Computed values

rhombohedral potassium niobium oxide in R3m, No. 160 / PBE / formation energy: -2.55 eV per atom; vs expt.: KNbO3 (orthorhombic perovskite, Amm2): formation enthalpy -1336 kJ/mol (powder, 298 K, oxide melt solution calorimetry with thermochemical cycle)
Na6GeSe in P-6m2, No. 187 / PBEsol / volume: 26.5 Å³ per atom
InScO3 in R3c, No. 161, -4.5% isotropic strain within the (0001) plane / r²SCAN / lowest optical phonon at the zone centre (negative if imaginary): 149.5 cm⁻¹
Mo2Nb2S5Se3, two-dimensional (2D) nanosheet, isotropic in-plane strain of +3% / PBE / work function: 5.84 eV
ordered In0.75Ga0.25Sb in P-43m, No. 215 / LDA / bulk modulus: 49 GPa
HfZn4GeSi2N8 in P1, No. 1 / PBE / electron effective mass: 0.30 electron masses
NbBiPb2O6 in Amm2, No. 38, (010) plane strained biaxially by -3%, remaining dimensions unchanged / r²SCAN / hole mass (harmonic mean over directions): 0.663 m_e / energy relative to the unstrained cell: 14.21 meV/atom / mean in-plane stress, positive in tension: -4.797 GPa
Zr2N2O in C2/m, No. 12 / MACE-MPA-0 (machine-learned potential) / volume: 12.6 Å³ per atom
Zr2Ag in Fd-3m, No. 227 / AM05 / density of states within about 0.4 eV of the Fermi level: 1.313 states/eV per atom
Ga3N2As in P3m1, No. 156, -0.5% isotropic strain within the (0001) plane / r²SCAN / lattice constant a: 3.422 Å / lattice constant c: 8.673 Å / density: 5.894 g/cm³ / mean distance to the nearest neighbour: 2.028 Å / shortest distance from N to its first shell of neighbours: 1.945 Å / longest distance from N to its first shell of neighbours: 2.056 Å
titanium orthosilicate (TiSiO4) in Cmmm, No. 65 / PBE (remark: doubtful) / lowest optical phonon at the zone centre (negative if imaginary): 25.45 cm⁻¹
Ru2TiCrO8 in P2/m, No. 10 / PET-MAD-S 1.6 (machine-learned potential) / bulk modulus: 244 GPa
AuIn2Sb3 in P-3m1, No. 164 / PBE / density of states within about 0.2 eV of the Fermi level: 0.539 states/eV per atom
Ge7SeTe6 in R3, No. 146, -1.2% isotropic strain within the (0001) plane / r²SCAN / volume: 27.2 Å³ per atom
AlGaYN3 in Cm, No. 8 / revPBE (remark: doubtful: it includes the strain energy of another functional's geometry) / formation energy: -0.90 eV per atom
ScGaN2 in P3m1 / rSCAN / calculated band gap: 2.96 eV